| Formula | Symmetry | System | Functional | Remark | Result | lab value |
|---|---|---|---|---|---|---|
| NbPtGa | F-43m | +2% uniaxial strain along [001] | PBEsol on HSE06 bands+SOC | - | μ<sub>p</sub> at 300 K (isotropic average) 1412 cm2/V·s; hole mobility parallel to the applied stress at 300 K 778.7 cm2/V·s; 300 K mobility of holes averaged over directions perpendicular to the stress 1729 cm2/V·s | - |
| Ge<sub>2</sub>Si | #141 | (110)-plane biaxial strain: -1% | PBEsol on HSE06 bands+SOC | - | μ<sub>p</sub> at 300 K (isotropic average) 3933 cm2/V·s; in-plane averaged hole mobility μ<sub>h</sub> (strained plane, T = 300 K) 4400 cm2/V·s | - |
| SiSbH | #160 | - | PBEsol on HSE06 bands+SOC | doubtful | μ<sub>p</sub> at 300 K (isotropic average) 368.9 cm2/V·s; hole mobility perpendicular to the c axis at 300 K 552.8 cm2/V·s; hole mobility μ<sub>h</sub> along [001] at 300 K 0.996 cm2/V·s | - |
| GeSi3 | R3m | -0.8% biaxial strain in the (0001) plane | PBEsol on HSE06 bands+SOC | doubtful | μ<sub>p</sub> at 300 K (isotropic average) 1749 cm2/V·s; in-plane averaged hole mobility μ<sub>h</sub> (strained plane, T = 300 K) 2320 cm2/V·s; hole mobility μ<sub>h</sub> normal to the plane of strain at 300 K 607.1 cm2/V·s | - |
| LiAuH<sub>2</sub> | #166 | uniaxial strain ∥ [0001]: +1.5% | PBEsol on HSE06 bands+SOC | doubtful | μ<sub>p</sub> at 300 K (isotropic average) 628.5 cm2/V·s; hole mobility parallel to the applied stress at 300 K 135.0 cm2/V·s; 300 K mobility of holes averaged over directions perpendicular to the stress 875.3 cm2/V·s | - |
| MgGeN<sub>2</sub> | #122 | (110)-plane biaxial strain: -2.4% | PBEsol on HSE06 bands+SOC | doubtful | μ<sub>p</sub> at 300 K (isotropic average) 58.27 cm2/V·s; in-plane averaged hole mobility μ<sub>h</sub> (strained plane, T = 300 K) 60.84 cm2/V·s | - |
| ZnSiN<sub>2</sub> | #160 | 5 GPa | PBEsol on HSE06 bands+SOC | doubtful | μ<sub>p</sub> at 300 K (isotropic average) 58.14 cm2/V·s; hole mobility perpendicular to the c axis at 300 K 80.24 cm2/V·s; hole mobility μ<sub>h</sub> along [001] at 300 K 13.95 cm2/V·s | - |
| GaAlN2 | P-4m2 | - | PBEsol on HSE06 bands+SOC | doubtful | μ<sub>p</sub> at 300 K (isotropic average) 48.92 cm2/V·s; hole mobility perpendicular to the c axis at 300 K 55.69 cm2/V·s; hole mobility μ<sub>h</sub> along [001] at 300 K 35.38 cm2/V·s; in-plane averaged hole mobility μ<sub>h</sub> (strained plane, T = 300 K) 55.69 cm2/V·s; hole mobility μ<sub>h</sub> normal to the plane of strain at 300 K 35.38 cm2/V·s | Al0.5Ga0.5N (alloy, wurtzite, P63mc): hole mobility 2.7 cm²/(V s) (film, 2.2e+17 carriers per cm³, p-type, Mg-doped, on AlN/sapphire template) |
| 2H-WSe<sub>2</sub> | - | uniaxial strain ∥ [11-20]: -1% | PBEsol on HSE06 bands+SOC | - | μ<sub>p</sub> at 300 K (isotropic average) 393.1 cm2/V·s; hole mobility parallel to the applied stress at 300 K 426.2 cm2/V·s; 300 K mobility of holes averaged over directions perpendicular to the stress 376.5 cm2/V·s | WSe2 (P63/mmc): hole mobility 80 cm²/(V s) (1e+16 carriers per cm³, 295 K, Hall mobility, Hall coefficient and conductivity) |
| half-Heusler TaIrGe | - | (110)-plane biaxial strain: +1.6% | PBEsol on HSE06 bands+SOC | - | μ<sub>p</sub> at 300 K (isotropic average) 97.51 cm2/V·s; in-plane averaged hole mobility μ<sub>h</sub> (strained plane, T = 300 K) 88.12 cm2/V·s; hole mobility μ<sub>h</sub> normal to the plane of strain at 300 K 116.3 cm2/V·s | - |
| zinc blende MgSe | #216 | - | PBEsol on HSE06 bands+SOC | doubtful: a label or description may not fit the structure that was computed | μ<sub>p</sub> at 300 K (isotropic average) 15.26 cm2/V·s; in-plane averaged hole mobility μ<sub>h</sub> (strained plane, T = 300 K) 15.26 cm2/V·s; hole mobility μ<sub>h</sub> normal to the plane of strain at 300 K 15.26 cm2/V·s | - |
| ScInAl<sub>2</sub>N<sub>4</sub> | #166 | (0001)-plane biaxial strain: -1.2% | PBEsol on HSE06 bands+SOC | doubtful | μ<sub>p</sub> at 300 K (isotropic average) 68.27 cm2/V·s; hole mobility μ<sub>h</sub> normal to the plane of strain at 300 K 107.2 cm2/V·s | - |
| LiYRhP | #216 | - | PBEsol on HSE06 bands+SOC | - | μ<sub>p</sub> at 300 K (isotropic average) 94.30 cm2/V·s | - |
| TiSi<sub>2</sub>C<sub>3</sub> | #119 | - | PBEsol on HSE06 bands+SOC | doubtful | μ<sub>p</sub> at 300 K (isotropic average) 283.7 cm2/V·s; hole mobility perpendicular to the c axis at 300 K 243.9 cm2/V·s; hole mobility μ<sub>h</sub> along [001] at 300 K 363.1 cm2/V·s; hole mobility parallel to the applied stress at 300 K 363.1 cm2/V·s; 300 K mobility of holes averaged over directions perpendicular to the stress 243.9 cm2/V·s | - |
| SnPtS<sub>4</sub> | #164 | 0.5 GPa | PBEsol on HSE06 bands+SOC | doubtful | μ<sub>p</sub> at 300 K (isotropic average) 18.14 cm2/V·s; hole mobility perpendicular to the c axis at 300 K 14.61 cm2/V·s; hole mobility μ<sub>h</sub> along [001] at 300 K 25.19 cm2/V·s | - |